Simulation summary

Within HSE06 + spin-orbit coupling, electrons in Cs2LiVS4 in Fddd is found to have a (PF/τ)_max (300 K) of 5.0 ×10¹⁰ W/(m K² s), a (PF/τ)_max (600 K) of 14 ×10¹⁰ W/(m K² s) and a (PF/τ)_max (900 K) of 21 ×10¹⁰ W/(m K² s).

Within r²SCAN with HSE06 band edges, the O_{i} defect in tetragonal HfSrO3 (in the growth that favours it most) (remark: The perfect crystal gains by a distortion that a defect or a carrier set off in another calculation, so it is probably unstable at 0 K, and these numbers are for the undistorted form) is found to have an E_form at the VBM (q = +2) of 1.02 eV.

HgNa2OBr2 in #63 was studied in r²SCAN+rVV10, where its size of the Hg NMR quadrupolar coupling C_Q equals 585 MHz and its highest Hg NQR frequency equals 293 MHz.

Within r²SCAN, SrVTeO6 in P312 is found to have an rms vibrational amplitude of oxygen in the c direction at 298 K of 0.096 Å and a 298 K rms displacement ⟨u_⊥c²⟩^(1/2) of oxygen atoms of 0.090 Å.

The 197Au Mössbauer spectrum of HoAuAl in Pnma was studied in r²SCAN, where its quadrupole splitting (QS) at the Au site equals 1.28 mm/s, its electric field gradient V_zz at Au equals 11.0 ×10²¹ V/m² and its EFG asymmetry (Au) equals 0.80.

CrSb2 in #2 was studied in r²SCAN, where its energy above hull (E_hull) equals 159 meV atom⁻¹, its E_coh equals 2.80 eV atom⁻¹, its total density of states (TDOS) at E_F equals 0.17 per eV per atom, its bare electronic specific heat coefficient γ equals 1.17 mJ/(mol K²), its density equals 6.43 g/cc and its DFT+SOC formation energy equals 0.061 eV atom⁻¹. Experiment gives CrSb2 (Pnnm) a Sommerfeld coefficient of 0 mJ/(mol K²) (roughly, within experimental error, below 7 K, from the heat capacity, on a single crystal). Experiment gives CrSb2 (loellingite, Pnnm) a density of 7.24 g/cm³.

Ba8Bi10O27 in R-3 was studied in r²SCAN, where its elastic stiffness constant C14 equals 2.5 GPa.

Within r²SCAN, the 193Ir Mössbauer spectrum of IrCuZn2 in Cmmm is found to have a quadrupole splitting (QS) at the Ir site of 2.40 mm/s, an electric field gradient V_zz at Ir of 13.8 ×10²¹ V/m² and an EFG asymmetry (Ir) of 0.90.

Interstitial O in WO3 in P-421m was studied in r²SCAN with HSE06 band edges (remark: The perfect crystal gains by a distortion that a defect or a carrier set off in another calculation, so it is probably unstable at 0 K, and these numbers are for the undistorted form), where its (+2/+1) charge transition level above the VBM equals 1.22 eV, its (+2/+1) charge transition level below the CBM equals 1.25 eV, its (+1/0) charge transition level above the VBM equals 1.42 eV, its (+1/0) charge transition level below the CBM equals 1.06 eV, its (0/-2) charge transition level above the VBM equals 2.06 eV and its (0/-2) charge transition level below the CBM equals 0.42 eV.

Bi3AsS3 in #11 was studied in HSE06 + spin-orbit coupling, where its thermopower S (undoped, best-conducting direction, 900 K) equals -2 μV/K.

Within r²SCAN with HSE06 band edges, the N_{O} defect in KPO3 in #14 (site 4e at 0.16 0.04 0.14, in the growth that favours it most) is found to have a defect formation enthalpy with the Fermi energy at midgap of 1.28 eV.

Within r²SCAN+rVV10, TaN(10-10) (P-62m) on top of Ba3P4(010) (remark: this method failed a lab check: work of separation) is found to have an interface separation energy of 1.92 J/m².